Crystal	Space group	Functional	Result	observed
Ru3RhN	Pm-3m	PET-OMat-S (machine-learned potential)	Hill shear modulus 145.8 GPa; Hill-averaged Young's modulus 371.6 GPa; elastic constant C11 509.0 GPa; elastic constant C12 158.2 GPa; elastic constant C44 128.8 GPa; Poisson's ratio from the Hill-averaged bulk and shear moduli 0.275	-
BC8 carbon	-	rev-vdW-DF2	Hill shear modulus 509.7 GPa; Hill-averaged Young's modulus 1059 GPa; structural energy difference relative to the P63/mmc form 681.7 meV per atom; Poisson's ratio from the Hill-averaged bulk and shear moduli 0.039; Vickers hardness (empirical model) 76.97 GPa	C (diamond, Fd-3m): shear modulus 532.6 GPa (single crystal, GHz-ultrasonic interferometry), Young's modulus 1000 GPa, Poisson's ratio 0.07 (CVD), Vickers hardness 10000 kgf/mm²